Computed values

AuScGe (P6₃mc, no. 186) by PBEsol => unit-cell edge length a 4.310 Å, cell parameter along the c axis 6.785 Å, mass density 9.568 g/cm^3, avg. NN distance rNN 2.659 Å, shortest Sc–X distance (X in the first shell) 2.826 Å, d_max from Sc to its first coordination shell 3.393 Å [experimental value: a = 4.308 Å (Guinier powder X-ray diffraction)]
BaLiAs (P-6m2, no. 187), pressure: 0.5 GPa by PBEsol => unit-cell edge length a 4.482 Å, cell parameter along the c axis 4.509 Å, mass density 4.641 g/cm^3, avg. NN distance rNN 2.869 Å, shortest As–X distance (X in the first shell) 2.587 Å, d_max from As to its first coordination shell 2.587 Å
CuPt-ordered InGaP2 (R3m) by PBEsol => unit-cell edge length a 3.997 Å, cell parameter along the c axis 19.67 Å, mass density 4.513 g/cm^3, avg. NN distance rNN 2.402 Å
ferroelectric TaLiO₃ by PBEsol => unit-cell edge length a 5.144 Å, cell parameter along the c axis 13.78 Å, mass density 7.442 g/cm^3, avg. NN distance rNN 1.945 Å [experimental value: a = 5.153, c = 13.767 Å (powder XRD), density 7.45 g/cm³ (trigonal, single crystal, 298 K)]
GaAl3P2As2 (P-4m2) by PBEsol => unit-cell edge length a 3.938 Å, cell parameter along the c axis 11.13 Å, mass density 3.486 g/cm^3, avg. NN distance rNN 2.404 Å
ordered Cd₀.₅Hg₀.₅Te (P3m1, no. 156) by PBEsol => unit-cell edge length a 4.603 Å, cell parameter along the c axis 7.543 Å, mass density 6.818 g/cm^3, avg. NN distance rNN 2.820 Å
zinc-blende CdTe by PBEsol => unit-cell edge length a 6.502 Å, mass density 5.799 g/cm^3, avg. NN distance rNN 2.816 Å, average distance between Cd and its 4 nearest neighbours 2.816 Å [experimental value: a = 6.481 Å, density 5.87 g/cm³ (cubic, 300 K)]
body-centered cubic Nb, pressure: 5 GPa by PBEsol => unit-cell edge length a 3.241 Å, mass density 9.060 g/cm^3, avg. NN distance rNN 2.807 Å, shortest Nb–X distance (X in the first shell) 2.807 Å, d_max from Nb to its first coordination shell 2.807 Å, relative volume change -2.608 % [experimental value: Nb (Im-3m) at ambient pressure: a = 3.294 Å; Nb (cubic, Im-3m) at ambient pressure: density 8.57 g/cm³ (298 K)]
cubic perovskite CaCsF₃ (Pm-3m, no. 221) by PBEsol => unit-cell edge length a 4.491 Å, mass density 4.216 g/cm^3, avg. NN distance rNN 2.432 Å [experimental value: a = 4.522 Å (perovskite, cubic or pseudocubic cell)]
wurtzite BN, under biaxial strain of -0.8% in the (11-20) plane by PBEsol => unit-cell edge length a 2.528 Å, cell parameter along the c axis 4.172 Å, mass density 3.552 g/cm^3, avg. NN distance rNN 1.549 Å, shortest B–X distance (X in the first shell) 1.549 Å, d_max from B to its first coordination shell 1.562 Å [experimental value: unstrained BN (wurtzite, P63mc): a = 2.55 Å (300 K), density 3.48 g/cm³ (300 K)]
hexagonal La2O2S (P-3m1), at 8 GPa by PBEsol => unit-cell edge length a 3.942 Å, cell parameter along the c axis 6.706 Å, mass density 6.289 g/cm^3, avg. NN distance rNN 2.475 Å, shortest La–X distance (X in the first shell) 2.360 Å, d_max from La to its first coordination shell 2.376 Å [experimental value: La2O2S (A-type rare earth oxide, P-3m1): a = 4.051, c = 6.943 Å; La2O2S (P-3m1) at ambient pressure: density 5730 kg/m³]
rhombohedral perovskite NbKO₃, pressure: 4 GPa by PBEsol => unit-cell edge length a 5.609 Å, cell parameter along the c axis 6.880 Å, mass density 4.784 g/cm^3, avg. NN distance rNN 2.074 Å, shortest K–X distance (X in the first shell) 2.740 Å, d_max from K to its first coordination shell 2.875 Å [experimental value: NbKO3 (rhombic, Amm2) at ambient pressure: density 4.64 g/cm³]